1. orthorhombic YSc$_{2}$Rh [Pnma]: r2SCAN modulus of rigidity (G) 19 GPa, Young's modulus 51 GPa
2. PbCd6O8 [Fm-3m]: r2SCAN modulus of rigidity (G) 48 GPa, Young's modulus 127 GPa
3. orthorhombic Ca(VO)$_{2}$(PO$_{4}$)$_{2}$ [Fdd2]: r²SCAN+U modulus of rigidity (G) 74 GPa, Young's modulus 185 GPa
4. tetragonal YB$_{2}$C$_{2}$ [P4/mbm]: r²SCAN+rVV10 modulus of rigidity (G) 133 GPa, Young's modulus 324 GPa; vs expt.: shear modulus = 87 GPa (polycrystal), Young's modulus = 207 GPa (polycrystal)
5. LaAg2Si2 [I4/mmm]: r2SCAN modulus of rigidity (G) 59 GPa, Young's modulus 147 GPa
6. rhombohedral CsSmSe$_{2}$ [R-3m]: r²SCAN+rVV10 modulus of rigidity (G) 23 GPa, Young's modulus 58 GPa
7. Ba4Mo3O10 [I4/mmm]: r2SCAN modulus of rigidity (G) 72 GPa, Young's modulus 187 GPa
8. monoclinic BaAs$_{2}$O$_{6}$ [C2/c]: r²SCAN+rVV10 modulus of rigidity (G) 39 GPa, Young's modulus 99 GPa
9. PbY4Ti3O14 [R-3m]: r2SCAN modulus of rigidity (G) 99 GPa, Young's modulus 252 GPa
10. tetragonal Ce$_{5}$CO$_{4}$ [I4/m]: r2SCAN modulus of rigidity (G) 76 GPa, Young's modulus 183 GPa
11. rhombohedral Cd$_{7}$Pb$_{2}$ [R-3m]: r2SCAN modulus of rigidity (G) 14 GPa, Young's modulus 39 GPa
12. ScPd2In4 [P4/mmm]: r2SCAN modulus of rigidity (G) 40 GPa, Young's modulus 106 GPa
13. tetragonal SrCrO$_{4}$ [I4$_{1}$/a]: r²SCAN+U modulus of rigidity (G) 32 GPa, Young's modulus 85 GPa
14. Zr$_{2}$CSe MAX phase: r²SCAN+rVV10 modulus of rigidity (G) 113 GPa, Young's modulus 276 GPa
15. hexagonal Ca$_{5}$InAl$_{5}$ [P-6m2]: r2SCAN modulus of rigidity (G) 26 GPa, Young's modulus 65 GPa
16. monoclinic MgZr$_{5}$N$_{6}$ [C2/m]: r2SCAN modulus of rigidity (G) 164 GPa, Young's modulus 403 GPa
17. hexagonal TlSc$_{3}$N$_{2}$ [P6$_{3}$/mmc]: r²SCAN+rVV10 modulus of rigidity (G) 93 GPa, Young's modulus 227 GPa
18. monoclinic PbY$_{2}$Te$_{4}$ [P2/m]: r²SCAN+rVV10 modulus of rigidity (G) 24 GPa, Young's modulus 59 GPa
19. orthorhombic CaSn$_{2}$O$_{3}$ [Pnma]: r2SCAN modulus of rigidity (G) 25 GPa, Young's modulus 62 GPa
20. Li2AgSn2 [I41/amd]: r2SCAN modulus of rigidity (G) 23 GPa, Young's modulus 60 GPa
21. orthorhombic CaPtGa [Pnma]: r2SCAN modulus of rigidity (G) 26 GPa, Young's modulus 70 GPa
22. Mg2Mn3O8 [P63mc]: r²SCAN+U modulus of rigidity (G) 74 GPa, Young's modulus 192 GPa
23. monoclinic Sc$_{5}$SiTe$_{5}$ [C2/m]: r2SCAN modulus of rigidity (G) 39 GPa, Young's modulus 95 GPa
24. monoclinic Lu$_{2}$Mn$_{2}$Si$_{2}$C [C2/m]: r2SCAN modulus of rigidity (G) 75 GPa, Young's modulus 183 GPa
25. tetragonal Ni$_{3}$Cu$_{4}$Zn [P4/mmm]: r2SCAN modulus of rigidity (G) 64 GPa, Young's modulus 172 GPa
26. rhombohedral Ge$_{5}$Te$_{6}$ [R-3m]: r2SCAN modulus of rigidity (G) 8 GPa, Young's modulus 23 GPa
27. orthorhombic Rb$_{2}$Hg$_{3}$Te$_{4}$ [Pbcn]: r²SCAN+rVV10 modulus of rigidity (G) 9 GPa, Young's modulus 24 GPa
28. MgZr3C2 [P63/mmc]: r2SCAN modulus of rigidity (G) 44 GPa, Young's modulus 117 GPa
29. orthorhombic LaMg$_{2}$Ni [Cmcm]: r2SCAN modulus of rigidity (G) 18 GPa, Young's modulus 48 GPa
30. rhombohedral Fe$_{2}$Cu$_{2}$Ga [R-3m]: r2SCAN modulus of rigidity (G) 53 GPa, Young's modulus 141 GPa
31. orthorhombic TiIrO$_{4}$ [Cmmm]: r2SCAN modulus of rigidity (G) 105 GPa, Young's modulus 279 GPa
32. hexagonal Nb$_{3}$Te$_{4}$ [P6$_{3}$/m]: r²SCAN+rVV10 modulus of rigidity (G) 41 GPa, Young's modulus 102 GPa